Calculated properties

MoWTe4 in #164, superlattice, 2/2 stacking
functional: r²SCAN+rVV10
remark: doubtful
lattice thermal conductivity κ_L along c at 300 K: 1.121 W/mK

ZnInAlS4 in #82
functional: DFT (PBEsol)
remark: doubtful
lattice thermal conductivity κ_L along c at 300 K: 9.123 W/mK

InGa2PSb2 in #119
functional: DFT (r2SCAN)
remark: doubtful
lattice thermal conductivity κ_L along c at 300 K: 7.706 W/mK

CdHgZn3S5 in #160
functional: PET-OMAD-S (machine-learned potential)
remark: doubtful: the k-mesh, or the interpolation on it, may be too coarse
lattice thermal conductivity κ_L along c at 300 K: 1.012 W/mK

InGa2AlP4 in R3m
functional: DFT (r2SCAN)
remark: doubtful
lattice thermal conductivity κ_L along c at 300 K: 21.30 W/mK

3R-tungsten disulfide
functional: r²SCAN+D3(BJ)
remark: doubtful: two programs disagree under rev-vdW-DF2
lattice thermal conductivity κ_L along c at 300 K: 3.574 W/mK
experimental value: WS2 (P63/mmc): thermal conductivity 2.9 W/(m K) (along c, 295 K, frequency-domain thermoreflectance)

SnSiSe4 in #82
functional: DFT (PBEsol)
remark: doubtful
lattice thermal conductivity κ_L along c at 300 K: 2.131 W/mK

calcium bromide in #166
functional: r²SCAN+D3(BJ)
remark: doubtful: two programs disagree under rev-vdW-DF2
lattice thermal conductivity κ_L along c at 300 K: 0.953 W/mK

3R-MoS2 in R3m, +3% uniaxial strain along [0001]
functional: rev-vdW-DF2
remark: doubtful: two programs disagree under rev-vdW-DF2
lattice thermal conductivity κ_L along c at 300 K: 1.536 W/mK
experimental value: unstrained MoS2 (P63/mmc): thermal conductivity 4 W/(m K) (along c, bulk)

Ga2AlBSb4 in #156
functional: DFT (r2SCAN)
remark: doubtful; metallic, and in good metals electrons carry most of the heat; the lattice part leaves out scattering by electrons, so may be too high
lattice thermal conductivity κ_L along c at 300 K: 13.35 W/mK

MgCd4Se5 in I-4
functional: DFT (r2SCAN)
remark: doubtful
lattice thermal conductivity κ_L along c at 300 K: 4.678 W/mK

MgCdO2 in R3m, +1.2% biaxial strain in the (0001) plane
functional: DFT (r2SCAN)
remark: doubtful: two programs disagree under PBEsol
lattice thermal conductivity κ_L along c at 300 K: 15.87 W/mK

hafnium germanate in #119
functional: DFT (PBEsol)
remark: doubtful: two programs disagree under PBEsol
lattice thermal conductivity κ_L along c at 300 K: 9.884 W/mK

CdHgTe2 in P-4m2
functional: DFT (PBEsol)
remark: doubtful: two programs disagree under PBEsol
lattice thermal conductivity κ_L along c at 300 K: 1.722 W/mK

AgAl3Bi2Te2 in #115
functional: DFT (PBEsol)
remark: doubtful: two programs disagree under PBEsol
lattice thermal conductivity κ_L along c at 300 K: 2.373 W/mK

GaAl2AsBi2 in #156
functional: DFT (PBEsol)
remark: doubtful
lattice thermal conductivity κ_L along c at 300 K: 3.316 W/mK

Sc3Al2GaN6 in #156
functional: DFT (PBEsol)
remark: doubtful: two programs disagree under PBEsol
lattice thermal conductivity κ_L along c at 300 K: 20.73 W/mK

AlBN2 in R3m, at 10 GPa
functional: DFT (r2SCAN)
remark: doubtful
lattice thermal conductivity κ_L along c at 300 K: 48.35 W/mK

Cu2HgSiSe4 in #121
functional: DFT (PBEsol)
remark: doubtful
lattice thermal conductivity κ_L along c at 300 K: 1.647 W/mK

Cd7S5Se2 in #160
functional: DFT (PBEsol)
remark: doubtful
lattice thermal conductivity κ_L along c at 300 K: 6.275 W/mK

Mg2Zn3S3Se2 in #160
functional: DFT (PBEsol)
remark: doubtful
lattice thermal conductivity κ_L along c at 300 K: 5.157 W/mK

InAl3As4 in #160
functional: DFT (PBEsol)
remark: doubtful
lattice thermal conductivity κ_L along c at 300 K: 10.73 W/mK

GaAl2N3 in #139, -1.6% equibiaxial strain in (001)
functional: DFT (PBEsol)
remark: doubtful
lattice thermal conductivity κ_L along c at 300 K: 21.84 W/mK

HfZrN2O in #107, external pressure of 6 GPa
functional: DFT (PBEsol)
remark: doubtful: two programs disagree under PBEsol
lattice thermal conductivity κ_L along c at 300 K: 5.856 W/mK

GaAlAsBi in #156
functional: DFT (r2SCAN)
remark: doubtful; metallic, and in good metals electrons carry most of the heat; the lattice part leaves out scattering by electrons, so may be too high
lattice thermal conductivity κ_L along c at 300 K: 5.100 W/mK

Ga2Al2BAs5 in #160
functional: DFT (PBEsol)
remark: doubtful
lattice thermal conductivity κ_L along c at 300 K: 12.01 W/mK

SnGe5N8 in #216, +0.8% equibiaxial strain in (001)
functional: DFT (r2SCAN)
remark: doubtful
lattice thermal conductivity κ_L along c at 300 K: 31.70 W/mK

CuGePS in #160
functional: DFT (r2SCAN)
remark: doubtful
lattice thermal conductivity κ_L along c at 300 K: 16.46 W/mK

chalcopyrite GaAlAs2 in I-42d
functional: DFT (r2SCAN)
remark: doubtful
lattice thermal conductivity κ_L along c at 300 K: 39.32 W/mK
experimental value: Al0.5Ga0.5As (alloy, F-43m): thermal conductivity 11 W/(m K) (alloy)

InAl5N6 in #156
functional: DFT (r2SCAN)
remark: doubtful
lattice thermal conductivity κ_L along c at 300 K: 33.11 W/mK

NaAlSi in #194
functional: DFT (r2SCAN)
remark: doubtful: two programs disagree under PBEsol
lattice thermal conductivity κ_L along c at 300 K: 1.367 W/mK

GeSi5 in #119, external pressure of 2 GPa
functional: DFT (r2SCAN)
remark: doubtful: two programs disagree under PBEsol
lattice thermal conductivity κ_L along c at 300 K: 59.59 W/mK